As measured, Ge0.8Si0.2 (diamond, random alloy, Fd-3m) has a band gap of 0.85 eV (300 K). Within TASK, tetragonal ordered Ge0.8Si0.2 (I41/amd) is found to have a computed widest gap near the Fermi level of 0.976 eV and a computed gap between filled and empty levels of 0.976 eV.
A P-for-Sb substitution (PSb) (site 2 of 2) in monoclinic Cs3RbAu2Sb2 (Pm) (1 in 8) was studied in HSE03, where its computed widest gap near the Fermi level equals 1.411 eV and its computed gap between filled and empty levels equals 1.411 eV.